Calculated properties

orthorhombic DyRu2BP (space group Cmcm) was studied in DFT (PBEsol), where its unit-cell edge length a equals 3.816 Å, its cell length b equals 10.97 Å, its c lattice constant equals 7.001 Å, its ρ equals 9.214 g/cc, its mean nearest-neighbor separation equals 2.165 Å and its distance from ruthenium to the closest atom in its first coordination shell equals 1.921 Å.
Within r²SCAN+D3(BJ), trigonal ZrMo2O8 (space group P-3m1) (uniaxial strain ∥ [1-100]: +1%) (remark: doubtful: it relaxed to a cell whose proportions differ from the given one's by over 8%) is found to have an electron band mass of 0.89 mₑ.
tetragonal ordered InP0.2Sb0.8 (space group I-4) (3 GPa) was studied in PET-OMAD-S (machine-learned potential), where its atomic volume equals 30.6 A^3/atom.
Within RPA@r²SCAN, tetragonal CdNi2Al (space group P4/mmm) is found to have an E_f of -0.34 eV atom⁻¹.
orthorhombic SrCa2Ga4 (space group Immm) was studied in vdW-DF2, where its E_f equals -0.54 eV atom⁻¹.
Within HSE06 hybrid DFT, tetragonal YSc2GaC (space group P4/mmm) (remark: without LO-TO splitting) is found to have a top zone-centre optical mode of 480 1/cm.
rhombohedral HfInS2 (space group R-3m) was studied in r2SCAN meta-GGA, where its elastic constant C13 equals 3.56 GPa, its elastic constant C33 equals 75.88 GPa, its elastic constant C44 equals 3.10 GPa and its ν (Hill average) equals 0.324.
BaSbAsO6 (space group P-31m) was studied in evGW0@PBEsol, where its calculated smallest valence-to-conduction band gap at the same k-point equals 5.494 eV.
Within r2SCAN meta-GGA, BeCu2SnSe4 (space group Ama2) is found to have a ρ of 5.453 g/cc, a mean nearest-neighbor separation of 2.323 Å, a unit-cell edge length a of 7.872 Å, a cell length b of 7.987 Å and a c lattice constant of 11.06 Å.
Within HSE06 hybrid DFT, zircon LuVO4 ((001) biaxial strain, ε = +1.5%) is found to have a lattice strain perpendicular to the (001) planes of -0.786 %.
Within HSE06+D3(BJ), orthorhombic TaW3S4Se4 (space group Imm2) ((010) biaxial strain, ε = -2.4%) is found to have a DOS within ~0.4 eV of EF of 0.217 states/eV per atom, an E_strained − E_unstrained of 19.86 meV per atom and a mean in-plane normal stress in the tension-positive convention of -7.345 GPa.
Within r2SCAN meta-GGA, tetragonal NbAg (space group P4/mmm) is found to have a reflectance at 589 nm of 60.98 %, an index of refraction n for 589 nm light of 2.289, an optical constant k at λ = 589 nm of 3.556, an index of refraction n for 193 nm light of 1.303 and an optical constant k at λ = 193 nm of 1.985.
hexagonal close-packed Ru was studied in GFN1-xTB (tight binding) (remark: without LO-TO splitting), where its top zone-centre optical mode equals 198 1/cm.
CoNi2Zn (space group P4/mmm) was studied in r²SCAN+rVV10 (remark: doubtful: it relaxed to a cell whose proportions differ from the given one's by over 8%), where its DOS within ~0.2 eV of EF equals 0.749 states/eV per atom, its mean magnitude of the group velocity on the Fermi surface equals 2.874 10⁵ m/s, its spin polarisation of the electronic states near the Fermi level equals -65.20 %, its Voigt–Reuss–Hill shear modulus equals 70.35 GPa, its aggregate Young's modulus Y (VRH) equals 187.9 GPa and its elastic constant C11 equals 265.4 GPa.
Within r2SCAN meta-GGA, a free-standing 2D crystal of ordered In0.75Ga0.25Te (uniaxial strain of -0.75% parallel to the shortest primitive vector) (remark: doubtful) is found to have an ionisation energy of 5.65 eV.
Within DFT (PBEsol), monoclinic Ta5Pd (space group C2/m) is found to have an atomic volume of 17.2 A^3/atom.
Within DFT (PBEsol), tetragonal TaFe6Ga (space group P4/mmm) is found to have a DOS within ~0.2 eV of EF of 0.754 states/eV per atom, a spin polarisation of the electronic states near the Fermi level of -46.10 % and a highest spin moment of any atom of 2.087 Bohr magnetons.
Within HSE06 hybrid DFT, SrIrRhO6 (space group P-31c) (remark: doubtful) is found to have a net spin moment of 0.22 μB/atom.
Within r2SCAN meta-GGA, tetragonal Rb5RhSeO2 (space group P4/mmm) is found to have a calculated band-gap energy of 1.62 eV.
Within HSE06+BSE, triclinic C3H6N8 (space group P-1) ((001) biaxial strain, ε = -1%) is found to have an electron–hole binding energy of the lowest direct excitonic state of 1.085 eV, a lowest optically allowed excitonic transition energy of 4.172 eV and a n(589 nm) with excitonic effects of 1.929.
Mg2Sn2HgTe5 (space group Cm) was studied in HSE06 hybrid DFT, where its DOS within ~0.2 eV of EF equals 0.189 states/eV per atom.
Within DFT-LDA, tetragonal TiVSi (space group P4/nmm) is found to have a DOS within ~0.2 eV of EF of 0.499 states/eV per atom.
Within vdW-DF2, hexagonal LaNiCd (space group P-62m) is found to have an atomic volume of 24.6 A^3/atom.
Pt5NiSnSi2 (space group I-4m2) was studied in BEEF-vdW, where its DOS within ~0.2 eV of EF equals 0.339 states/eV per atom.
In experiments on Sc3InN (Pm-3m) at ambient pressure, a = 4.45 Å (powder). antiperovskite Sc3InN (space group Pm-3m) (at 1.5 GPa) was studied in r2SCAN meta-GGA, where its unit-cell edge length a equals 4.444 Å, its ρ equals 4.988 g/cc, its mean nearest-neighbor separation equals 2.406 Å, its distance from scandium to the closest atom in its first coordination shell equals 2.222 Å, its maximum first-shell Sc–neighbour separation r_max equals 2.222 Å and its (V − V0)/V0 equals -1.281 %.
Within DFT (PBEsol), monoclinic Zn6SSe2Te3 (space group Pm) is found to have an E_f of -0.53 eV atom⁻¹.
Within PET-OMat-S (machine-learned potential), monoclinic Co2Pt2Ni3 (space group C2/m) (uniaxial ε_[010] = +2.4%, ε⊥ = 0) is found to have an E_strained − E_unstrained of 5.413 meV per atom and a uniaxial stress (tension positive) of 5.822 GPa.
Within TM, Ag2HgSnS2Se2 (space group Amm2) (remark: doubtful: the cells may differ in a second way, such as a distortion that only some of them made, so their differences needn't come from the stated change) is found to have an E_f of -0.17 eV atom⁻¹.
Within MS1, rhombohedral NaLi2CrF6 (space group R-3) (in the NaLi2MoF6 lattice) is found to have a net spin moment of 0.30 μB/atom.
Within DFT (PBEsol), CsCrSb2S7 (space group C2) (spins 120° spiral) is found to have a net spin moment of 0.00 μB/atom.
Within r²SCAN+D3(BJ), tetragonal ordered Ta2Se0.25S0.75 (space group I4mm) (12 GPa) (remark: doubtful) is found to have an index of refraction n for 193 nm light of 2.339.
Within r2SCAN meta-GGA, hexagonal Sc3BiN2 (space group P63/mmc) is found to have a DOS within ~0.4 eV of EF of 0.370 states/eV per atom.